TiVZn6 (space group P4/mmm, #123) (+0.5% [110] uniaxial strain) was studied in DFT-PBE, where its V/N equals 14.5 Å^3/atom.
Sc2InGaO6 (space group P-3m1) (-1.6% biaxial strain in the (0001) plane) was studied in PW91, where its calculated Eg equals 2.47 eV.
Within DFT-r2SCAN, ZnGeTi2O6 (space group R3, #146) (biaxially strained by -3% in the (0001) plane) is found to have a lattice parameter a of 4.986 Å, a c-axis lattice parameter of 15.35 Å, a crystallographic density Dx of 4.971 g cm⁻³, an average nearest-neighbor distance of 1.906 Å, a shortest bond length from O to its first coordination sphere of 1.850 Å and a longest O–neighbour distance in the first coordination sphere of 2.011 Å.
NaPdVF6 (space group P31c, #159) was studied in PBE+U, where its formation energy from the elements equals -2.57 eV/atom.
Mg3PAs (space group Pmm2, #25) ((001)-plane biaxial strain: +3%, cell clamped out of plane) was studied in DFT-PBEsol, where its min. optical phonon freq. at Γ (imag. as negative) equals 101.3 1/cm.
ordered BiTe0.5Se0.5 (space group P3m1, #156) (+1% [11-20] uniaxial strain) was studied in GFN1-xTB (tight binding), where its V/N equals 28.8 Å^3/atom.
Within DFT-PBE, VWO5 (space group I4mm, #107) is found to have a crystallographic density Dx of 4.418 g cm⁻³, an average nearest-neighbor distance of 1.831 Å, a lattice parameter a of 5.130 Å, a c-axis lattice parameter of 8.993 Å and a ⟨d⟩ from the V site to its 5 NNs of 1.836 Å.
HfMoCN (space group R3m, #160) was studied in PET-MAD-S 1.6 (machine-learned potential), where its GH equals 121.8 GPa, its Hill-averaged Young's modulus equals 317.1 GPa, its single-crystal elastic constant C11 equals 423.7 GPa, its single-crystal elastic constant C12 equals 189.2 GPa, its single-crystal elastic constant C13 equals 190.1 GPa and its single-crystal elastic constant C33 equals 413.0 GPa.
Experiment gives PbVO3 (P4mm) at ambient pressure a volume of 13.49 Å³/atom (293 K, diffraction). Within PET-OMat-S (machine-learned potential), cubic PbVO3 (space group Pm-3m, #221) (P = 12 GPa) is found to have a V/N of 11.5 Å^3/atom.
Within DFT-PBE, Sr2LaTaAs4 (space group C2/m) (-0.5% uniaxial strain along [010]) is found to have a V/N of 26.6 Å^3/atom.
ordered Na0.5Li0.5TaO3 (space group Fm-3m, #225) (P = 2.5 GPa) was studied in DFT-PBEsol, where its V/N equals 12.1 Å^3/atom.
Within DFT-r2SCAN, Ti3V3C2N4 (space group C2/m, #12) is found to have a V/N of 9.3 Å^3/atom.
Ta3VS10 (space group Amm2, #38) was studied in WC, where its calculated Eg equals 0.32 eV.
CdMnSeTe (space group Cm) was studied in DFT-PBEsol, where its magnetization M equals 0.00 μB/atom.
Within SevenNet-0 (machine-learned potential), GeSi2C2Sn (space group P3m1) (+1.6% uniaxial strain along [11-20]) is found to have a strain energy of 1.614 meV/atom and a uniaxial stress (+ tensile, − compressive) of 2.102 GPa.
GaAl2PAs2 (space group Imm2, #44) (fixed InAl2PAs2 cell) was studied in PBEsol+D3(BJ), where its calculated lowest direct band-gap energy E_dir equals 0.986 eV.